Calculated properties

NiAl (R-3m)
functional: DFT (PBEsol)
volume: 12.2 Å³/atom
experiment: NiAl (Pm-3m): volume = 11.96 Å³/atom (diffraction)

ordered Mg$_{0.25}$Zn$_{0.75}$O (Amm2)
functional: MACE-MPA-0+D3(BJ) (machine-learned potential)
volume: 12.6 Å³/atom

ordered ZnSe$_{0.25}$S$_{0.25}$Te$_{0.5}$ (P$\bar{4}$2m)
functional: DFT (PBEsol)
volume: 24.2 Å³/atom

Ti$_{3}$MoN$_{2}$ (Imm2)
functional: PET-MAD-S 1.6 (machine-learned potential)
volume: 12.3 Å³/atom

Cu$_{2}$O (Pn$\bar{3}$m)
functional: PET-OMat-S+D3(BJ) (machine-learned potential)
volume: 12.7 Å³/atom
experiment: volume = 12.96 Å³/atom (diffraction)

ordered Si$_{0.5}$Ge$_{0.5}$ (P3m1)
functional: DFT (PBEsol)
volume: 21.4 Å³/atom

ordered Sr$_{0.5}$Ca$_{0.5}$Zn$_{2}$P$_{2}$ (C2/m)
functional: r2SCAN meta-GGA
volume: 19.8 Å³/atom

NaLi$_{3}$InVO$_{6}$ (P1)
functional: PBE+U
volume: 12.9 Å³/atom

Mg2Ge2C2SeS (Fmm2)
functional: PBE+D3
volume: 17.6 Å³/atom

La2AuZn (P4/mmm)
functional: DFT (PBE)
volume: 26.9 Å³/atom

Th$_{3}$Co$_{3}$Sn$_{2}$Pb (Amm2)
functional: DFT (PBEsol)
volume: 20.7 Å³/atom

CsCl-type LiMg
functional: PET-OMAD-S (machine-learned potential)
volume: 19.8 Å³/atom

LiGaO2 (Pna21)
functional: r2SCAN meta-GGA
volume: 10.8 Å³/atom
experiment: volume = 10.75 Å³/atom (diffraction)

Hg3S2Te (P3m1)
functional: Stillinger-Weber (force field)
volume: 27.6 Å³/atom

ordered HgIn$_{0.5}$Ga$_{1.5}$Se$_{4}$ (C2)
functional: r2SCAN meta-GGA
volume: 27.1 Å³/atom

InSb (Pmmn)
functional: MACE-MPA-0 (machine-learned potential)
volume: 28.6 Å³/atom
experiment: InSb (F-43m): volume = 34.12 Å³/atom (diffraction)

rock-salt HfN (Fm$\bar{3}$m)
functional: DFT (PBE)
volume: 11.7 Å³/atom
experiment: volume = 11.53 Å³/atom (diffraction)

ordered Ga$_{0.75}$Al$_{0.25}$N (C2/m)
functional: DFT (PBE)
volume: 9.4 Å³/atom

NaAlSi (P4/nmm)
functional: DFT (PBEsol)
volume: 20.5 Å³/atom
experiment: volume = 21.03 Å³/atom (diffraction)

zinc-blende MgSe (F-43m)
functional: r2SCAN meta-GGA
volume: 26.2 Å³/atom

PdNi (R$\bar{3}$m)
functional: DFT (PBEsol)
volume: 12.7 Å³/atom

Cr3Si-type Nb$_{3}$Al
functional: DFT (PBE)
volume: 17.5 Å³/atom

HfZrAu4 (C2/m)
functional: DFT (PBEsol)
volume: 18.2 Å³/atom

RuNiGeSi (Pmn2$_{1}$)
functional: r2SCAN meta-GGA
volume: 13.4 Å³/atom

ordered Mg$_{0.75}$Zn$_{0.25}$Se (P$\bar{4}$3m)
functional: PET-OMAD-S (machine-learned potential)
volume: 25.2 Å³/atom

MgZnSi2O6 (I222)
functional: r2SCAN+D3(BJ)-ATM
volume: 13.9 Å³/atom

Al4Sb3P (P-43m)
functional: PET-OMat-S+D3(BJ) (machine-learned potential)
volume: 26.6 Å³/atom

ordered TaSe$_{1.5}$S$_{0.5}$ (P3m1)
functional: PBE+D3(BJ)
volume: 20.4 Å³/atom

rhombohedral LaGaO$_{3}$
functional: DFT (PBEsol)
volume: 11.7 Å³/atom
experiment: volume = 11.91 Å³/atom (diffraction)

TiW$_{4}$ (C2/m)
functional: DFT (PBEsol)
volume: 15.6 Å³/atom

Ge$_{5}$Si (Imm2)
functional: DFT-LDA
volume: 21.4 Å³/atom

NiCu$_{2}$ (C2/m)
functional: DFT (PBE)
volume: 11.5 Å³/atom